DFT results

Within DFT (LDA), MnCoPdNi [Pmm2, orthorhombic] ((001) in-plane biaxial strain of -3%, no out-of-plane cell relaxation) is found to have a magnetic moment of 0.6 μB/atom. Within HSE06@PBE, Na2SrGeS4 [I-42m, tetragonal] (-3% [001] uniaxial strain) is found to have a calculated smallest direct gap of 3.702 eV. As measured, unstrained Na2SrGeS4 (R3c) has an optical gap of 3.8 eV (at an unstated temperature, from the absorption edge).